* ScFe4Si2 in No. 136: hybrid DFT (HSE06) density of states within about 0.4 eV of the Fermi level 0.395 states/eV per atom, spin polarisation near the Fermi level -18.73 %, largest spin moment on one atom 2.732 μB
* Zr2Pt2Ga(010) slab in No. 15, 8.4 Å film: vdW-DF2 work function 4.17 eV
* Y2NiP in No. 38: DFT (r2SCAN) density of states within about 0.2 eV of the Fermi level 0.687 states/eV per atom, mean Fermi velocity 2.645 10⁵ m/s
* Ti3WMo2B4 in No. 38, neutral point defect H_i, 30-atom cell, from the pure elements: DFT (r2SCAN) formation energy -0.04 eV
* MnP-type iridium monosilicide(110) slab in No. 62, 5.6 Å film: SOGGA work function 4.85 eV; vs observed: IrSi (Pnma): work function 5.08 eV (photoemission in UHV)
* SnZnSSe in No. 160: DFT (LDA) hole mass (harmonic mean over directions) 0.404 m_e
* copper carbodiimide(100) slab in No. 63, 5.9 Å film: DFT (r2SCAN) (remark: doubtful: the cells may differ in a second way, such as a distortion that only some of them made, so their differences needn't come from the stated change) density of states within about 0.4 eV of the Fermi level 0.234 states/eV per atom
* thallium tin trichloride in No. 161, neutral point defect V_Tl, 30-atom cell: DFT (PBEsol) mean outward shift of the defect site's first shell of neighbours 0.396 Å, largest shift of a host atom 0.618 Å